RbO4I (space group F-43m) by PBE => volume 25.6 Å³ per atom [measured: RbO4I (I41/a): volume 19.04 Å³/atom (diffraction)]
2H-GaAs by SevenNet-l3i5+D3(BJ) (machine-learned potential) => volume 22.9 Å³ per atom [measured: GaAs (F-43m): volume 22.59 Å³/atom (diffraction)]
Co3Pt2Cu3 (space group P-4m2), +0.75% uniaxial strain along [001] by MACE-MPA-0 (machine-learned potential) => volume 12.7 Å³ per atom
Sn3GeSe8 (space group P-3m1) by PBE+D3(BJ) => volume 24.7 Å³ per atom
rhombohedral LaFeO3, no spin by optB86b-vdW => volume 11.1 Å³ per atom [measured: LaFeO3 (Pnma): volume 12.10 Å³/atom (50 K, diffraction)]
Mg4Te3Se (space group P-43m) by revTPSS => volume 32.0 Å³ per atom
Cd4MnO5 (space group C2/m) by PBE+U => volume 13.2 Å³ per atom
rhombohedral perovskite KNbO3, at 2 GPa by PBEsol => volume 12.7 Å³ per atom [measured: KNbO3 (P4mm) at ambient pressure: volume 12.98 Å³/atom (diffraction)]